Simulation summary

Experimentally, unstrained YN (Fm-3m) has a volume of 14.65 Å³/atom (diffraction). At the HSE06 level, B1 yttrium nitride (-0.75% uniaxial strain along [001]) shows a V/N of 14.5 Å³ per atom. At the r2SCAN level, Ir₂AgPt₃Ni₂Al₈ (#38) shows a mean density of states in a window of roughly ±0.4 eV centred on EF of 0.317 states/eV per atom. At the r2SCAN level, VCuSn₂ (#123) (remark: not the ground state; doubtful) shows a C13 of 91.86 GPa, a C33 of 173.8 GPa, a C44 of 21.00 GPa, a Poisson's ratio (Hill) of 0.406, a longitudinal sound velocity vl (polycrystalline) of 4.022 km/s and an aggregate shear-wave velocity VS of 1.601 km/s. At the MACE-MPA-0 (machine-learned potential) level, Sr₃Pt (#182) shows an enthalpy of formation of -0.55 eV per atom. According to PBEsol, WIr5Al4 (P4/mmm) has a lowest optical phonon frequency at Γ (imaginary shown as negative) of 60.63 cm-1. At the PBEsol level, Cr4Fe3Ni (P-4m2) shows a volumetric mass density of 8.504 g/cm3, an avg. NN distance rNN of 2.457 Å, a length of lattice vector a of 3.493 Å, a cell parameter along the c axis of 6.951 Å and an average nearest-neighbor distance at the 12-coordinate Cr site of 2.466 Å. According to TASK, Br (bromine) (#14) has a calculated VBM–CBM gap of 1.62 eV. At the PET-OMat-S (machine-learned potential) level, Ta₄Pt₅ (#139) shows a Voigt–Reuss–Hill shear modulus of 74.59 GPa, an isotropic Young's modulus in the Voigt–Reuss–Hill (VRH) scheme of 201.9 GPa, a C11 of 301.6 GPa, a C12 of 200.2 GPa, a C13 of 193.8 GPa and a C33 of 288.0 GPa. According to PBEsol, gamma-molybdenum monocarbide (-1% uniaxial strain along [1-100]) has a mean density of states in a window of roughly ±0.2 eV centred on EF of 0.210 states/eV per atom, a Fermi velocity averaged over the Fermi surface of 5.698 10⁵ m/s, a strain energy of 2.011 meV per atom and a uniaxial stress (tension positive) of -6.134 GPa. At the r2SCAN level, LuCr₂AlO₆ (#146) shows a calculated VBM–CBM gap of 2.37 eV. According to PBEsol, Co₆In₅Al (#65) has a longitudinal sound velocity vl (polycrystalline) of 4.882 km/s, an aggregate shear-wave velocity VS of 2.353 km/s and a ΘD (elastic) of 326.4 K. At the LAK level, Tl₂VSCl₅ (#107) shows an electron band mass of 2.01 m_e. According to HSE06, HgZn3S4 (P-43m) (P-42m order) has a length of lattice vector a of 5.548 Å, a volumetric mass density of 5.104 g/cm3 and an avg. NN distance rNN of 2.384 Å. At the r2SCAN level, LaYAl₂ (#225) shows a mean density of states in a window of roughly ±0.2 eV centred on EF of 0.299 states/eV per atom. At the PBEsol level, ordered Hf₀.₂₅Zr₀.₂₅Ti₀.₅Si₂ (#6) shows a mean density of states in a window of roughly ±0.4 eV centred on EF of 0.282 states/eV per atom. At the r²SCAN+D3(BJ) level, CuSnZn2O4 (Imm2) (at 2 GPa) shows a mean density of states in a window of roughly ±0.2 eV centred on EF of 0.246 states/eV per atom. At the SevenNet-l3i5 (machine-learned potential) level, Co₆Al₅Si (#65) shows an enthalpy of formation of -0.65 eV per atom. At the GFN1-xTB (tight binding) level, Bi8Te3 (R-3m) shows a V/N of 32.4 Å³ per atom. At the r²SCAN+D3(BJ) level, WTiS₂Se₂ (#187) (-2.4% biaxial strain in the (0001) plane) shows a V/N of 19.0 Å³ per atom. At the r2SCAN level, LaZrNbO₆ (#163) (on the lattice of LaTiNbO6) shows an electron band mass of 1.73 m_e. According to HSE06, BaInVF₆ (#156) (spins parallel) has a largest local magnetic moment (spin contribution) of 1.858 Bohr magnetons. According to SevenNet-0 (machine-learned potential), Ta₄TiFe (#12) has a compression modulus of 198 GPa. At the r²SCAN+rVV10 level, SnO (tin monoxide) (#87) shows a hole effective mass mh* harmonically averaged over directions of 0.907 m_e. According to PET-OMat-S (machine-learned potential), TiNbGe₂Si₂ (#22) has a compression modulus of 143 GPa. According to TM, GeZrTi2O8 (P422) (on the lattice of HfZrTi2O8) has a calculated VBM–CBM gap of 0.47 eV. According to PBEsol, Ba2ScTaO6 (Pmm2) has an enthalpy of formation of -3.27 eV per atom. According to PBEsol+D3, O (oxygen) (#136) (at 3 GPa) has a magnetic moment of 1.00 Bohr magnetons per atom. At the PBEsol level, Sc₂Cu (#139) shows a C13 of 55.52 GPa, a C33 of 107.0 GPa, a C44 of 42.34 GPa, a Poisson's ratio (Hill) of 0.295, a longitudinal sound velocity vl (polycrystalline) of 5.233 km/s and an aggregate shear-wave velocity VS of 2.820 km/s. At the PBEsol level, NiVO₄ (#12) shows a mean density of states in a window of roughly ±0.4 eV centred on EF of 0.369 states/eV per atom, a spin polarization P close to the Fermi level of 26.84 % and a largest local magnetic moment (spin contribution) of 0.376 Bohr magnetons. According to SevenNet-l3i5 (machine-learned potential), NaAu₃ZrTe₄ (#46) has a maximum zone-centre phonon frequency ω_max of the modelled cell of 198.2 cm-1 and a total energy with respect to the P-43m-ordered phase of 78.82 meV per atom. At the DD-r²SCANH level, CH₇B₃O (#2) shows a calculated direct gap Eg,dir of 8.111 eV. According to PBEsol, Zr₆FeZn₅ (#71) has a compression modulus of 122 GPa.